{"compound": "orthorhombic Mo2WN6", "space_group": "C222, orthorhombic", "method": "PBEsol", "remark": "doubtful", "εs": 39.8}
{"compound": "SbInO3", "space_group": "R3c", "method": "PBEsol", "εs": 12.5}
{"compound": "Sr2SiO4", "space_group": "I4/mmm", "method": "r²SCAN", "εs": 17.4}
{"compound": "SnCl2", "space_group": "P21/m", "method": "PBEsol", "εs": 29.7}
{"compound": "monoclinic BaSr2Tl3S3Cl3", "space_group": "Cm, monoclinic", "method": "r²SCAN", "εs": 10.2}
{"compound": "ZrPt2O6", "space_group": "P-31m", "method": "PBEsol", "εs": 18.3}
{"compound": "delafossite CuGaO2", "space_group": "R-3m, rhombohedral", "system": "P = 5 GPa", "method": "r²SCAN", "εs": 9.6}
{"compound": "cubic spinel Zn2GeO4", "space_group": "Fd-3m", "method": "r2SCAN+D3(BJ)-ATM", "εs": 11.7, "experiment": "Zn2GeO4 (R-3): static permittivity = 7.02 (polycrystal, infrared dispersion analysis)"}
{"compound": "monoclinic Rb2TlInO4", "space_group": "P2/m, monoclinic", "system": "ε_biax = -1% in the (010) plane", "method": "r²SCAN", "εs": 11.7}
{"compound": "monoclinic Rb2ThAu2Se4", "space_group": "C2/m, monoclinic", "method": "r²SCAN", "remark": "doubtful", "εs": 12.9}
{"compound": "cubic AgInC4N4", "space_group": "P-43m, cubic", "method": "r2SCAN+D3(BJ)-ATM", "εs": 3.5}
{"compound": "tetragonal KRb4CuO2Se", "space_group": "P4/mmm, tetragonal", "method": "PBEsol", "remark": "doubtful", "εs": 11.6}
{"compound": "B1 SrO", "system": "ε = -2.4% along [111], all other strain components zero", "method": "r²SCAN", "εs": 15.8, "experiment": "unstrained SrO (Fm-3m): static permittivity = 13.3 (273 K, at 2 MHz)"}
{"compound": "AgCl", "space_group": "P42/mnm", "method": "PBEsol", "remark": "doubtful", "εs": 6.6, "experiment": "AgCl (Fm-3m): static permittivity = 10.9"}
{"compound": "KCuCl2", "space_group": "R-3m", "system": "+2% biaxial strain in the (0001) plane", "method": "PBEsol", "εs": 3.6}
{"compound": "Sr5S4Te", "space_group": "I4/m", "method": "PBEsol", "εs": 12.9}
{"compound": "Cs3SbS3", "space_group": "R3m", "method": "PBEsol", "εs": 9.1}
{"compound": "monoclinic ordered Mg0.25Zn0.75Te", "space_group": "Pm, monoclinic", "method": "r²SCAN", "εs": 9.6}
{"compound": "triclinic AgAlSnTe3S", "space_group": "P1, triclinic", "method": "PBEsol", "remark": "doubtful", "εs": 15.0}
{"compound": "monoclinic AuAsO2", "space_group": "P2_1/m, monoclinic", "method": "r²SCAN", "remark": "doubtful: this method may have relaxed the cell to another structure than the given one", "εs": 12.5}
{"compound": "tetragonal Li4ZrS4", "space_group": "I-42m, tetragonal", "method": "r²SCAN", "εs": 6.8}
{"compound": "rhombohedral SrB2PtO6", "space_group": "R-3, rhombohedral", "system": "P = 4 GPa", "method": "PBEsol", "εs": 8.5}
{"compound": "monoclinic Ca2HfSnO6", "space_group": "C2/m, monoclinic", "method": "r²SCAN", "εs": 31.0}
{"compound": "BeZn4SeTe4", "space_group": "Imm2", "system": "+1% biaxial strain in the (100) plane", "method": "r²SCAN", "εs": 10.2}